| formula | symmetry | system | method | remark | result | measured |
|---|---|---|---|---|---|---|
| Sc$_3$La | Fm$\bar{3}$m | - | r2SCAN meta-GGA | - | density of states within about 0.2 eV of the Fermi level 1.347 states/eV per atom; mean Fermi velocity 2.693 10⁵ m/s | - |
| cubic HfO$_2$ | Fm$\bar{3}$m | - | GGA-PBE | - | volume 11 Å³ per atom | volume = 11.15 Å³/atom (diffraction) |
| Mo$_3$TiS$_8$ | P$\bar{6}$m2 | - | GGA-PBEsol | doubtful: it includes the strain energy of another functional's geometry | energy of formation -1.0 eV per atom | - |
| ordered In$_{0.5}$Ga$_{0.5}$Sb | P3m1 | at 0.5 GPa | DFT-LDA | - | lowest optical phonon at the zone centre (negative if imaginary) 31.46 cm⁻¹ | - |
| ReMoO6 | Cmmm | -1.5% biaxial strain in the (100) plane | r2SCAN meta-GGA | doubtful | density of states within about 0.4 eV of the Fermi level 0.211 states/eV per atom | - |
| Ge$_2$BiSbTe$_5$ | P1 | P1 order with 56% unlike pairs | r2SCAN meta-GGA | doubtful: it includes the strain energy of another functional's geometry | energy of formation -0.1 eV per atom | - |
| Al$_3$Ge$_2$ | P4/mbm | - | GGA-PBE | doubtful | density of states within about 0.2 eV of the Fermi level 0.447 states/eV per atom | - |
| ordered Ge$_{0.25}$Si$_{0.75}$ | P3m1 | - | DFT-LDA | - | calculated band gap 0.3 eV | - |
| TlI | Cmcm | - | DFT-LDA | - | volume 36 Å³ per atom | volume = 38.86 Å³/atom (diffraction) |
| NbMoS3Se | P3m1 | at 6 GPa | GGA-PBE | - | density of states within about 0.2 eV of the Fermi level 0.417 states/eV per atom | - |
| In5PAs4 | I-4 | - | SevenNet-0 (machine-learned potential) | - | elastic constant C44 21.03 GPa; Poisson's ratio (Hill average) 0.317; Vickers hardness (empirical estimate) 2.774 GPa; longitudinal speed of sound in a polycrystal 3.628 km/s; transverse speed of sound in a polycrystal 1.878 km/s; elastic Debye temperature 204.1 K | - |
| BeS$_2$ | Cccm | +1.5% biaxial strain in the (001) plane | GGA-PBEsol | - | hole mass (harmonic mean over directions) 0.251 m_e; energy relative to the unstrained cell 3.158 meV/atom; mean in-plane stress, positive in tension 1.629 GPa | - |
| antiperovskite Mn$_3$AlC | - | on the lattice of Mn3ZnC | RPBE | - | net moment 0.9 μB per atom | Mn3AlC (Pm-3m): net moment = 0.72 μB/atom (extrapolated to 0 K, from the saturation magnetisation, on an induction-melted alloy) |
| bronze-phase TiO$_2$ | - | - | GGA-PBE | - | energy of formation -3.1 eV per atom | TiO2 (phase not stated): formation enthalpy = -944.7 kJ/mol (298 K) |
| ordered Ga$_{0.5}$Al$_{1.5}$O$_3$ | R3 | +2.4% biaxial strain in the (0001) plane, other dimensions held | PBE+D3 | - | calculated smallest direct gap 3.935 eV | Ga0.5Al1.5O3 (alloy, R-3c): band gap = 7.88 eV (film, XPS energy-loss onset) |
| ZrTiS$_2$Se$_2$ | - | sheet | GGA-PBE | - | electron affinity 5.4 eV | - |